DFT results

Measurements on GaP (P63mc) find a band gap of 2.19 eV (nanostructure, film, 10 K, photoluminescence excitation). With HSE06@PBE, we obtain for hexagonal GaP(11-20) surface (5.7 Å film) a theoretical bandgap of 1.76 eV. With DFT-PBEsol, we obtain for a (001) slab of RhCo (about 8 Å thick ({10-11} on the underlying hexagonal axes), with Ru for the outermost Co) a DOS within ~0.2 eV of EF of 1.534 states/eV per atom, a DOS spin polarization near EF of -0.02 % and a largest local spin magnetic moment μ_spin of 1.383 μ_B. With PBE+D3(BJ), we obtain for a 2D slab of 1T-SnSe2 (P-3m1) (2 layers) an avg. NN distance rNN of 2.730 Å, a vertical height h between the lowest and highest atoms of 9.194 Å and a mean layer spacing of 6.000 Å. Calculations on ordered Mg0.25Cd0.25Zn0.5S(11-20) surface (P3m1) (9.8 Å film) with HSE06@PBE yield a valence band maximum below the vacuum level of 6.72 eV. With DFT-PBEsol, we obtain for a 2D slab of CdI2-type FeI2 (1 layer) a net magnetic moment μ of 1.33 Bohr magnetons per atom. Measurements on Li2AgIn (F-43m) find a = 6.572 Å (diffraction). Calculations on Li2AgIn (F-43m) with DFT-PBEsol yield a lattice parameter a of 6.484 Å, a density of 5.765 g/cc, an avg. NN distance rNN of 2.807 Å and a shortest interatomic distance d_min of 2.807 Å. With PBE+D3(BJ), we obtain for the neutral point defect V_W in WS2 (P6_3/mmc) (under -1.5% of biaxial strain in the (0001) plane, 24-atom cell) a largest local spin magnetic moment μ_spin of 0.000 μ_B. With DFT-r2SCAN, we obtain for a neutral Hg vacancy (site 3 of 3) in Cd2Hg3ZnTe6 (P3m1) (36-atom cell, from the pure elements) (remark: doubtful) an energy of formation of 1.59 eV. When AlN (wurtzite, P63mc) is measured, the electron affinity is 1.9 eV (298 K). With DFT-HSE06, we obtain for AlN(110) surface (F-43m) (7.7 Å film) an EA of 2.79 eV. Calculations on Ta3HfNbC5 (Cm) with DFT-PBEsol yield a density of 12.48 g/cc, an avg. NN distance rNN of 2.213 Å, a lattice parameter a of 12.72 Å, a b of 3.060 Å, a lattice parameter c of 5.985 Å and a β (conventional cell) of 92.88 °. With DFT-PBEsol, we obtain for ordered Sc0.5In0.125Al0.25Ga0.125N (P2/m) a formation enthalpy of -1.25 eV per atom. With DFT-PBEsol, we obtain for ordered Sc0.5Al0.5N(010) surface (C2/m) (4.5 Å film) an EA of 3.46 eV. With DFT-PBEsol, we obtain for Zr substituting for Ti in Ba2TiSnO6 (Amm2) (1 in 4) (remark: doubtful) a ΔE_sub of -0.97 eV. Calculations on ordered Sc0.25Al0.75N (Pm-3m) with DFT-PBE yield a Γ-point frequency of the computational cell's topmost phonon branch of 690.8 1/cm and an alloy formation enthalpy from the Fm-3m parent compounds ScN and AlN of 168.5 meV per atom. With DFT-PBEsol, we obtain for AgCu2AuSn2(100) surface (I4mm) (6.2 Å film) a DOS within ~0.2 eV of EF of 0.329 states/eV per atom. With DFT-PBE, we obtain for the neutral point defect V_Fe in FeNi4 (I4/m) (30-atom cell, Fe-rich) an energy of formation of 1.78 eV. With DFT-PBE, we obtain for a (10-10) slab of NbN (about 8 Å thick, with Mo for the outermost Nb) an E_vac − EF of 3.75 eV. With DFT (LDA), we obtain for the neutral point defect Mo_i in ordered Mo0.75W0.25S2 (Imm2) (24-atom cell, from the pure elements) (remark: doubtful: it includes the strain energy of another functional's geometry) an energy of formation of 1.97 eV. With DFT-PBE, we obtain for 4H-Ge(0001) surface (P6_3/mmc) (13.3 Å film, hydrogen-capped) a valence band maximum below the vacuum level of 4.40 eV. Calculations on Hf2CN(11-20) surface (R-3m) (6.4 Å film) with DFT-PBEsol yield an E_vac − EF of 3.46 eV. Calculations on ordered Hf0.5Zr0.5O2(010) surface (P2_1/m) (5.4 Å film) with DFT-PBEsol yield a valence band maximum below the vacuum level of 5.56 eV. Calculations on NiZnGa4 (C2/m) with DFT-PBEsol yield a shortest interatomic distance d_min of 2.373 Å. Calculations on the neutral point defect V_Nb (site 1 of 2) in LaYNb2O8 (C2) (24-atom cell) with DFT-PBE yield a net spin magnetic moment per cell of 5 μ_B and a largest local spin magnetic moment μ_spin of 0.922 μ_B. With DFT-PBE, we obtain for Cs2Na2TeS (P4mm) a lattice parameter a of 5.085 Å and a lattice parameter c of 8.391 Å. Calculations on ordered CdBiS2I0.5Br0.5 (Cm) with DFT-r2SCAN yield a volume per atom of 26.5 Å³ per atom. Experiment gives Ga0.2Al0.8Sb (alloy, F-43m) a band gap of 1.49 eV (300 K, cast ingot, p-type 8.6e17 to 2.8e18 cm-3, optical). With DFT-PBE, we obtain for ordered Ga0.2Al0.8Sb(11-20) surface (R3m) (8.8 Å film) a theoretical bandgap of 0.75 eV. Calculations on Ga2AlAsSb2(100) surface (Imm2) (4.3 Å film) with SCAN yield a theoretical bandgap of 0.92 eV. With DFT-HSE06, we obtain for In2GaPAs2(11-20) surface (P3m1) (6.3 Å film) a theoretical bandgap of 1.16 eV. With DFT-PBEsol, we obtain for the (10-10) surface of MoAl5 (P6322) (12.7 Å film) an E_vac − EF of 4.13 eV. Calculations on the point defect Sn_Al (4-fold site) in InAl3C3 (P-6m2) (16.7% Sn) with DFT (LDA) yield a DOS within ~0.4 eV of EF of 0.206 states/eV per atom. With DFT-PBE, we obtain for orthorhombic Cu2GeSe3(100) surface (6.1 Å film) a specific surface energy of 0.29 J/m². Calculations on Ca6Cu3Al20Sn (Cmm2) with AM05 yield a DOS within ~0.4 eV of EF of 0.280 states/eV per atom.